rhombohedral Ga2Al2As3Sb in #160 / PBE / C44: 32.06 GPa / Poisson's ratio from the Hill-averaged bulk and shear moduli: 0.283 / Vickers hardness HV from an empirical formula: 4.410 GPa / aggregate compressional wave velocity VP: 4.667 km s⁻¹ / transverse elastic wave velocity in the polycrystal: 2.568 km s⁻¹ / ΘD (elastic): 290.2 K
tetragonal Au2Pb in #141 / PBEsol / C44: 29.02 GPa / Poisson's ratio from the Hill-averaged bulk and shear moduli: 0.396 / aggregate compressional wave velocity VP: 2.951 km s⁻¹ / transverse elastic wave velocity in the polycrystal: 1.226 km s⁻¹ / ΘD (elastic): 149.7 K; vs lab value: Au2Pb (orthorhombic distorted Laves phase, Pbcn): Debye temperature 139.6 K (single crystal, calorimetric, specific heat)
trigonal Cd6Te5Se in #157 / Stillinger-Weber (force field) / C44: 19.58 GPa / Poisson's ratio from the Hill-averaged bulk and shear moduli: 0.292 / aggregate compressional wave velocity VP: 3.524 km s⁻¹ / transverse elastic wave velocity in the polycrystal: 1.910 km s⁻¹ / ΘD (elastic): 198.1 K
hexagonal TiCu in #187 / EAM (force field) (remark: doubtful: it relaxed to a cell whose proportions differ from the given one's by over 8%) / C44: 37.03 GPa
trigonal Cu2ScGaO4 in #164 / SevenNet-0 (machine-learned potential) / C44: 15.73 GPa / Poisson's ratio from the Hill-averaged bulk and shear moduli: 0.373
trigonal CuGaSSe in #156 / PET-MAD-S 1.6 (machine-learned potential) / C44: 24.32 GPa / Poisson's ratio from the Hill-averaged bulk and shear moduli: 0.334 / aggregate compressional wave velocity VP: 4.596 km s⁻¹ / transverse elastic wave velocity in the polycrystal: 2.296 km s⁻¹ / ΘD (elastic): 279.7 K
trigonal NiPd in #164 / MACE-MPA-0 (machine-learned potential) / C44: 54.17 GPa
rhombohedral NaBiTiSnO6 in #146 / MACE-MPA-0 (machine-learned potential) / C44: 66.03 GPa / highest Γ-point phonon frequency of the simulation cell: 696.2 1/cm / alloy formation enthalpy from the R3 parent compounds NaBiTi2O6 and NaBiSn2O6: 13.92 meV per atom / Poisson's ratio from the Hill-averaged bulk and shear moduli: 0.274 / aggregate compressional wave velocity VP: 5.721 km s⁻¹ / transverse elastic wave velocity in the polycrystal: 3.194 km s⁻¹
trigonal Ga2AlAsSb2 in #156 / PBEsol / C44: 28.56 GPa / Poisson's ratio from the Hill-averaged bulk and shear moduli: 0.271 / Vickers hardness HV from an empirical formula: 4.680 GPa / aggregate compressional wave velocity VP: 4.441 km s⁻¹ / transverse elastic wave velocity in the polycrystal: 2.491 km s⁻¹ / ΘD (elastic): 275.6 K
tetragonal Ag3Al4 in #139 / SevenNet-l3i5 (machine-learned potential) / C44: 20.88 GPa / Poisson's ratio from the Hill-averaged bulk and shear moduli: 0.399
tetragonal HfSnSiGeO8 in #119 / MACE-MPA-0 (machine-learned potential) / C44: 60.72 GPa / highest Γ-point phonon frequency of the simulation cell: 939.1 1/cm / alloy formation enthalpy from the I-4m2 parent compounds HfSnSi2O8 and HfSnGe2O8: -5.298 meV per atom / Poisson's ratio from the Hill-averaged bulk and shear moduli: 0.330 / aggregate compressional wave velocity VP: 6.847 km s⁻¹ / transverse elastic wave velocity in the polycrystal: 3.446 km s⁻¹
rhombohedral ZnInAlS4 in #160 / PET-MAD-S 1.6 (machine-learned potential) / C44: 32.06 GPa / Poisson's ratio from the Hill-averaged bulk and shear moduli: 0.360 / aggregate compressional wave velocity VP: 5.406 km s⁻¹ / transverse elastic wave velocity in the polycrystal: 2.530 km s⁻¹ / ΘD (elastic): 310.2 K
rhombohedral ScGaO3 in #155 / MACE-MPA-0+D3(BJ) (machine-learned potential) / C44: 73.31 GPa / highest Γ-point phonon frequency of the simulation cell: 646.4 1/cm / Poisson's ratio from the Hill-averaged bulk and shear moduli: 0.312 / aggregate compressional wave velocity VP: 7.625 km s⁻¹ / transverse elastic wave velocity in the polycrystal: 3.982 km s⁻¹ / ΘD (elastic): 600.4 K
tetragonal In5P4Sb in #119 / PET-OMat-S (machine-learned potential) / C44: 34.12 GPa
Cu2GaAlO4 in P-3m1 / SevenNet-l3i5 (machine-learned potential) / C44: 32.46 GPa / Poisson's ratio from the Hill-averaged bulk and shear moduli: 0.327 / aggregate compressional wave velocity VP: 6.707 km s⁻¹ / transverse elastic wave velocity in the polycrystal: 3.399 km s⁻¹ / ΘD (elastic): 513.6 K
hexagonal LaThRu6B4 in #191 / PET-MAD-S 1.6 (machine-learned potential) / C44: 97.56 GPa / highest Γ-point phonon frequency of the simulation cell: 672.1 1/cm / alloy formation enthalpy from the P6/mmm parent compounds ThRu3B2 and LaRu3B2: -5.843 meV per atom / Poisson's ratio from the Hill-averaged bulk and shear moduli: 0.273 / aggregate compressional wave velocity VP: 5.847 km s⁻¹ / transverse elastic wave velocity in the polycrystal: 3.267 km s⁻¹